DFT results

CHf3N2 in #10
functional: LAK
DOS near E_F (about ±0.4 eV): 0.234 states/eV per atom

BCoFe in #69, C substituting for B, 25% C doping
functional: DFT (PBE)
DOS near E_F (about ±0.4 eV): 0.881 states/eV per atom
spin polarization around the Fermi energy: -37.95 %
cell spin magnetic moment: 12.01 μ_B
maximum atom-resolved spin moment: 2.075 μ_B

(010)-oriented ordered PbZr0.5Ti0.5O3 surface in #38, d_slab = 16.1 Å
functional: DFT (PBE)
electron affinity χ: 2.82 eV

rutile MoO2 in P42/mnm
functional: DFT (PBEsol)
mean atomic volume: 11.2 A^3/atom
experiment: volume 11.02 Å³/atom (diffraction)

(11-20)-oriented HfN surface in #186, d_slab = 8.6 Å
functional: DFT (PBE)
remark: doubtful: it includes the strain energy of another functional's geometry
E_surf: 1.09 J/m²

NbSTe in #160, 2D sheet, 1 ML
functional: rSCAN
remark: doubtful: it includes the strain energy of another functional's geometry
formation energy per atom: -0.85 eV/atom

(010)-oriented monoclinic HfO2 surface in #14, d_slab = 5.2 Å
functional: DFT (PBE)
E_surf: 2.40 J/m²

(101)-oriented Bi2O2Se surface in #139, d_slab = 3.7 Å
functional: DFT-LDA
E_surf: 0.54 J/m²

PtS2Se4Sn2 in #8, 2D sheet, 2-layer-thick film
functional: PBE+D3(BJ)
remark: doubtful
electron affinity χ: 4.91 eV

Al2B4NP5 in #8
functional: PET-MAD-S 1.6 (machine-learned potential)
mean atomic volume: 12.8 A^3/atom

CIn2O in #160
functional: vdW-DF-cx
DOS near E_F (about ±0.4 eV): 0.188 states/eV per atom

ordered InP0.5Sb0.5 in #156
functional: DFT (PBE)
compression modulus: 45 GPa

C5Si in P3m1, N substituting for C (site 5 of 5), under +0.75% of biaxial strain in the (0001) plane ({111} on the underlying cubic axes), 1 in 45
functional: DFT (PBEsol)
substitution energy E_sub: 2.02 eV

Li3Mg3Ag2 in Amm2, neutral Mg vacancy (site 2 of 2), 32-atom cell
functional: DFT (PBEsol)
DOS near E_F (about ±0.4 eV): 0.345 states/eV per atom

C49 Si2Ti in #63, Ta substituting for Ti, substituted fraction x = 1/10
functional: DFT (r2SCAN)
DOS near E_F (about ±0.4 eV): 0.277 states/eV per atom

(100)-oriented AlBP2 surface in #12, d_slab = 5.9 Å
functional: PBE+D3
remark: doubtful: it includes the strain energy of another functional's geometry
E_surf: 0.88 J/m²

ilmenite NiTiO3 in R-3, (10-11) surface, 8.4 Å film
functional: DFT (PBE)
ionisation energy: 5.78 eV

(110)-oriented CoHf2Mn surface in #123, d_slab = 6.6 Å
functional: LDA (VWN)
remark: doubtful: it includes the strain energy of another functional's geometry
E_surf: 2.64 J/m²

Hf4WC5 in R-3m, Ti substituting for Hf (site 1 of 2), 1 in 12
functional: SevenNet-0 (machine-learned potential)
substitution energy E_sub: 0.28 eV

ordered In0.2Ga0.4Al0.4P in #6
functional: PBE+D3(BJ)
remark: doubtful
CBM effective mass: 0.36 m_0

(11-20)-oriented ilmenite BiNaO3 surface in #148, d_slab = 11.2 Å
functional: DFT (r2SCAN)
electron affinity χ: 5.90 eV

(010)-oriented Al3AsPSb surface in #8, d_slab = 8.2 Å
functional: DFT (PBE)
calculated bandgap: 1.06 eV

(11-20)-oriented MoO6SnSr surface in #149, d_slab = 8.0 Å
functional: DFT (PBE)
ionisation energy: 6.90 eV

(11-20)-oriented NaS2Sn surface in #166, d_slab = 7.7 Å
functional: DFT (PBEsol)
mean nearest-neighbour distance: 2.584 Å
film thickness measured between the outermost atomic centers: 5.804 Å
shortest interatomic contact: 2.433 Å

Al6IrPt3 in #156, neutral missing Pt atom (site 1 of 3), 30-atom supercell, elemental reference states
functional: DFT (PBEsol)
formation energy: 3.00 eV

(001)-oriented IrSi2Ti surface in #11, d_slab = 12.0 Å
functional: r2SCAN+rVV10
remark: doubtful: it includes the strain energy of another functional's geometry
E_surf: 2.15 J/m²

Heusler TiRu2Al in Fm-3m, (110) surface, 6.4 Å film
functional: DFT (r2SCAN)
remark: doubtful: it includes the strain energy of another functional's geometry
E_surf: 2.53 J/m²

ordered Cd0.25Hg0.75Te in #215
functional: PET-MAD-S 1.6 (machine-learned potential)
elastic Debye temperature θ_D: 109.8 K

Ge2Sc2Se5 in #164, 2D sheet, 1 ML
functional: r2SCAN+rVV10
ionisation energy: 6.05 eV

(11-20)-oriented NaPSn surface in #186, d_slab = 7.9 Å
functional: TPSS
ionisation energy: 3.67 eV

(11-20)-oriented GeSeSn2Te2 surface in #156, d_slab = 4.3 Å
functional: DFT (r2SCAN)
E_surf: 0.18 J/m²

CoAl6 in C2/m, (100) surface, 8.6 Å film
functional: DFT (r2SCAN)
remark: doubtful: it includes the strain energy of another functional's geometry
E_surf: 0.99 J/m²